La3ZnBr3 [Pm-3m] | DFT (r2SCAN) | volume per atom: 32.9 Å^3/atom
Sc2ZrP2H2 [R-3m] | DFT (r2SCAN) | total magnetic moment per atom: 0.00 μB per atom
Zn3Al4Zr3N10 [R3m], gap: HSE06, wavelength: 589, thickness: 500 | r2SCAN with independent particles and HSE06's gap, at 589 nm | n at 589 nm (for ħω < direct E_g): 2.56 | birefringence at 589 nm (if below the direct band gap): 0.092
tantalum diantimonide [C2/m] | DFT-PBE | theoretical energy band gap: 0.00 eV [measured: band gap 0 eV (a metal, no gap)]
magnesium silicofluoride [Imma] | r2SCAN+rVV10 | frequency of the lowest Γ-point optical mode: 108 cm^-1 | max. Gamma-point phonon frequency (incl. LO/TO splitting): 912 cm^-1
Pb3Sb2 [R-3m] | r2SCAN+rVV10 | volumetric mass density: 8.84 g/cc | decomposition energy ΔE_d (compound minus competing phases): -12 meV/atom | cohesive energy of the solid: 3.02 eV atom⁻¹ | density of states at the Fermi level: 0.19 per eV per atom
ordered Cs0.5Li0.5O [Cmcm] | hybrid DFT (HSE06) | theoretical energy band gap: 3.90 eV
RbTaOCl4 [P2/c] | r2SCAN+rVV10 (remark: without LO-TO splitting) | highest optical phonon frequency at Γ: 601 cm^-1
tellurium(IV) oxide [Pna21] | DD-r2SCANH with spin-orbit coupling | theoretical energy band gap: 5.29 eV [measured: TeO2 (amorphous): optical gap 3.37 eV]
IrPt2Be2Zn [P4/mmm] | DFT-PBEsol | volumetric mass density: 15.44 g/cc | density of states at the Fermi level: 0.272 per eV per atom
LiPCl6 [R-3] | r2SCAN+rVV10 | volumetric mass density: 2.49 g/cc | decomposition energy ΔE_d (compound minus competing phases): 126 meV/atom | cohesive energy of the solid: 2.65 eV atom⁻¹
Rb3Cu3Sb2 [R-3m] | hybrid DFT (HSE06) | theoretical energy band gap: 1.88 eV
CsI3Cl2 [Amm2] | r2SCAN with spin-orbit coupling | valley splitting energy at the top of the valence band with the r2SCAN meta-GGA: 201 meV
K2BeCl4 [I-42m], gap: G0W0 | the Bethe-Salpeter equation (on r2SCAN's bands, from G0W0's gap) | theoretical lowest dipole-allowed excitonic transition energy (using the G_0W_0 gap): 7.89 eV
Rh3InSnSe2 [R-3m] | anisotropic Eliashberg theory in PBEsol | superconducting transition temperature from anisotropic Eliashberg theory: 0.0 K
Hg2CdBrF5 [P3m1] | hybrid DFT (HSE06) | theoretical lowest direct bandgap: 1.56 eV
LaCu3PO [P4/nmm] | r2SCAN+rVV10 | theoretical energy band gap: 0.00 eV
HgSn4Se4 [I-42m] | DFT (r2SCAN) | ΔH_f: -0.33 eV atom⁻¹
dicalcium hexaborate [P21/c] | DFT (r2SCAN) | theoretical energy band gap: 6.31 eV
gallium oxide chloride [Pca21] | r2SCAN+rVV10 | total (electronic + ionic) dielectric constant: 6.6
Li25Lu6Ir5 [P4/mmm] | DFT (r2SCAN) | ΔH_f: -0.28 eV atom⁻¹
Ba2Ta2O7 [Cmcm] | r2SCAN+rVV10 | volumetric mass density: 7.77 g/cc | decomposition energy ΔE_d (compound minus competing phases): 20 meV/atom | cohesive energy of the solid: 7.08 eV atom⁻¹
NaN3 [Pmmn] | hybrid DFT (HSE06) | total magnetic moment per atom: 0.00 μB per atom
M-fergusonite lutetium orthoniobate | DFT (r2SCAN) (remark: without LO-TO splitting) | highest optical phonon frequency at Γ: 812 cm^-1
Os2SnGe2 [Pbcn] | r2SCAN+rVV10 | volumetric mass density: 12.99 g/cc | decomposition energy ΔE_d (compound minus competing phases): 93 meV/atom | cohesive energy of the solid: 5.71 eV atom⁻¹
VFeP [Pnma] | DFT (r2SCAN) | volumetric mass density: 6.77 g/cc | decomposition energy ΔE_d (compound minus competing phases): -77 meV/atom | cohesive energy of the solid: 4.95 eV atom⁻¹ | density of states at the Fermi level: 0.24 per eV per atom
Zn6SiO8 [Cm] | hybrid DFT (HSE06) | theoretical energy band gap: 2.17 eV
LiThSb [P4/nmm] | DFT (r2SCAN) | total magnetic moment per atom: 0.00 μB per atom
NaCa [Pm-3m] | DFT (r2SCAN) | volume per atom: 39.6 Å^3/atom
RuIrSb2 [P21/m] | DFT (r2SCAN) | volume per atom: 18.7 Å^3/atom
Ba2ZnH2 [I4/mmm] | r2SCAN+rVV10 | theoretical energy band gap: 0.00 eV
scandium thiophosphate [P-1] | r2SCAN+rVV10 | volumetric mass density: 2.57 g/cc | decomposition energy ΔE_d (compound minus competing phases): -49 meV/atom | cohesive energy of the solid: 4.44 eV atom⁻¹